{"compound": "ZrTi2NbN4", "space_group": "Cmmm", "method": "PBEsol", "D(E) averaged from about 0.2 eV below to about 0.2 eV above E_F [states/eV per atom]": 0.414}
{"compound": "trigonal CoZnTe2", "space_group": "P-3m1", "method": "PBEsol", "D(E) averaged from about 0.2 eV below to about 0.2 eV above E_F [states/eV per atom]": 0.694, "avg. Fermi velocity v_F [10⁵ m/s]": 4.396}
{"compound": "1T-WS2", "space_group": "P-3m1", "method": "PBE", "D(E) averaged from about 0.2 eV below to about 0.2 eV above E_F [states/eV per atom]": 0.397, "avg. Fermi velocity v_F [10⁵ m/s]": 4.341}
{"compound": "monoclinic TaNb2N3", "space_group": "Cm", "system": "biaxially strained by -2.4% in the (001) plane, cell otherwise fixed", "method": "PBE", "D(E) averaged from about 0.2 eV below to about 0.2 eV above E_F [states/eV per atom]": 0.092}
{"compound": "monoclinic PdNiGe2", "space_group": "P21/m", "system": "+3% equibiaxial strain in (001)", "method": "PBEsol", "D(E) averaged from about 0.2 eV below to about 0.2 eV above E_F [states/eV per atom]": 0.296, "total energy per atom referenced to zero strain [meV atom⁻¹]": 13.82, "mean biaxial stress (tension positive) [GPa]": 5.016}
{"compound": "tetragonal FeCoMnNi", "space_group": "P4mm", "system": "using the FeCoPtNi cell parameters", "method": "LDA", "D(E) averaged from about 0.2 eV below to about 0.2 eV above E_F [states/eV per atom]": 1.020, "spin polarisation near the Fermi level [%]": -65.17, "maximum spin magnetic moment on a single atom [μB]": 3.300}
{"compound": "trigonal Rh2CuAl2", "space_group": "P3m1", "method": "PBE", "D(E) averaged from about 0.2 eV below to about 0.2 eV above E_F [states/eV per atom]": 0.371}
{"compound": "tetragonal Cu2Mn2AsP", "space_group": "P4mm", "method": "PW91", "remark": "not the ground state", "D(E) averaged from about 0.2 eV below to about 0.2 eV above E_F [states/eV per atom]": 0.632, "spin polarisation near the Fermi level [%]": -16.58, "maximum spin magnetic moment on a single atom [μB]": 2.440}
{"compound": "CrZr2N3", "space_group": "I4/mmm", "method": "PBEsol", "D(E) averaged from about 0.2 eV below to about 0.2 eV above E_F [states/eV per atom]": 0.323, "spin polarisation near the Fermi level [%]": 2.26, "maximum spin magnetic moment on a single atom [μB]": 2.426}
{"compound": "trigonal GeSe2", "space_group": "P-3m1", "method": "vdW-DF-cx", "D(E) averaged from about 0.2 eV below to about 0.2 eV above E_F [states/eV per atom]": 0.358}
{"compound": "trigonal CdSnSb2", "space_group": "P3m1", "system": "+1% [0001] uniaxial strain", "method": "r²SCAN", "D(E) averaged from about 0.2 eV below to about 0.2 eV above E_F [states/eV per atom]": 0.226, "total energy per atom referenced to zero strain [meV atom⁻¹]": 0.607, "uniaxial tensile stress (negative in compression) [GPa]": 0.614}
{"compound": "monoclinic SrCuOS", "space_group": "Pm", "system": "uniaxial [100] strain of -3%, laterally clamped", "method": "RPBE", "D(E) averaged from about 0.2 eV below to about 0.2 eV above E_F [states/eV per atom]": 0.362}
{"compound": "tetragonal Pd6AlBi", "space_group": "P4/mmm", "system": "-0.5% [001] uniaxial strain", "method": "PBEsol", "remark": "doubtful", "D(E) averaged from about 0.2 eV below to about 0.2 eV above E_F [states/eV per atom]": 0.313}
{"compound": "monoclinic BaPdZnAs2", "space_group": "C2/m", "method": "revPBE", "D(E) averaged from about 0.2 eV below to about 0.2 eV above E_F [states/eV per atom]": 0.450}
{"compound": "orthorhombic Mn2Co3Pt", "space_group": "Cmmm", "method": "PBEsol", "D(E) averaged from about 0.2 eV below to about 0.2 eV above E_F [states/eV per atom]": 1.425, "spin polarisation near the Fermi level [%]": -0.51, "maximum spin magnetic moment on a single atom [μB]": 2.826}
{"compound": "hexagonal CdSnSe2", "space_group": "P-6m2", "method": "LDA", "D(E) averaged from about 0.2 eV below to about 0.2 eV above E_F [states/eV per atom]": 0.217}
{"compound": "orthorhombic MoMn", "space_group": "Cmmm", "method": "MS2", "D(E) averaged from about 0.2 eV below to about 0.2 eV above E_F [states/eV per atom]": 0.791, "avg. Fermi velocity v_F [10⁵ m/s]": 5.267, "spin polarisation near the Fermi level [%]": 29.75, "maximum spin magnetic moment on a single atom [μB]": 1.592}
{"compound": "tetragonal Cr2FeRuN", "space_group": "P4/mmm", "method": "r²SCAN+rVV10", "D(E) averaged from about 0.2 eV below to about 0.2 eV above E_F [states/eV per atom]": 1.108}
{"compound": "tetragonal GaSb2P3", "space_group": "I-4m2", "method": "PBEsol", "D(E) averaged from about 0.2 eV below to about 0.2 eV above E_F [states/eV per atom]": 0.259}
{"compound": "orthorhombic HfZr2TiSi4", "space_group": "Pmm2", "system": "at 8 GPa", "method": "PBE", "D(E) averaged from about 0.2 eV below to about 0.2 eV above E_F [states/eV per atom]": 0.460}
{"compound": "tetragonal FeF2", "space_group": "P42/mnm", "system": "-1% [110] uniaxial strain", "method": "PBEsol", "remark": "not the ground state", "D(E) averaged from about 0.2 eV below to about 0.2 eV above E_F [states/eV per atom]": 0.594, "spin polarisation near the Fermi level [%]": -100, "maximum spin magnetic moment on a single atom [μB]": 3.668, "total energy per atom referenced to zero strain [meV atom⁻¹]": 0.854, "uniaxial tensile stress (negative in compression) [GPa]": -1.736, "experiment": "unstrained FeF2 (rutile, P42/mnm): ordered moment = 3.93 μB (single crystal, for Fe, high-energy nonresonant magnetic x-ray diffraction)"}
{"compound": "tetragonal MoGeHf", "space_group": "I4mm", "method": "PBEsol", "D(E) averaged from about 0.2 eV below to about 0.2 eV above E_F [states/eV per atom]": 0.440, "avg. Fermi velocity v_F [10⁵ m/s]": 3.252}
{"compound": "orthorhombic HfZrN2", "space_group": "Pmmn", "system": "biaxially strained by +2% in the (001) plane, cell otherwise fixed", "method": "SCAN", "D(E) averaged from about 0.2 eV below to about 0.2 eV above E_F [states/eV per atom]": 0.273}
{"compound": "trigonal CuGe2SnO5", "space_group": "P3m1", "method": "LDA (VWN)", "D(E) averaged from about 0.2 eV below to about 0.2 eV above E_F [states/eV per atom]": 0.265}
{"compound": "white tin (Sn)", "system": "at 2 GPa", "method": "PBEsol+D3(BJ)", "D(E) averaged from about 0.2 eV below to about 0.2 eV above E_F [states/eV per atom]": 0.448, "avg. Fermi velocity v_F [10⁵ m/s]": 13.24}
{"compound": "trigonal TaMoS2Se2", "space_group": "P3m1", "method": "rev-vdW-DF2", "D(E) averaged from about 0.2 eV below to about 0.2 eV above E_F [states/eV per atom]": 0.440}
{"compound": "orthorhombic TaTi3Si4", "space_group": "Pmmm", "method": "LDA", "D(E) averaged from about 0.2 eV below to about 0.2 eV above E_F [states/eV per atom]": 0.576}
{"compound": "orthorhombic V2B3", "space_group": "Cmcm", "system": "[001]–[010] shear strain: +4.5%", "method": "PBE", "D(E) averaged from about 0.2 eV below to about 0.2 eV above E_F [states/eV per atom]": 0.405, "total energy per atom referenced to zero strain [meV atom⁻¹]": 13.16, "shear stress σ_s [GPa]": 11.22}
{"compound": "orthorhombic Au5PdSn2", "space_group": "Pmm2", "method": "PBE", "D(E) averaged from about 0.2 eV below to about 0.2 eV above E_F [states/eV per atom]": 0.303}
{"compound": "BiNbSe4", "space_group": "P-6m2", "method": "TPSS", "D(E) averaged from about 0.2 eV below to about 0.2 eV above E_F [states/eV per atom]": 0.835}
{"compound": "tetragonal MgZnS2", "space_group": "P4/mmm", "system": "using the MgZnSe2 cell parameters", "method": "PBEsol", "remark": "doubtful", "D(E) averaged from about 0.2 eV below to about 0.2 eV above E_F [states/eV per atom]": 0.059}
{"compound": "rhombohedral MnSnO3", "space_group": "R3c", "system": "-2% equibiaxial strain in (0001)", "method": "PBEsol", "remark": "doubtful", "D(E) averaged from about 0.2 eV below to about 0.2 eV above E_F [states/eV per atom]": 0.102}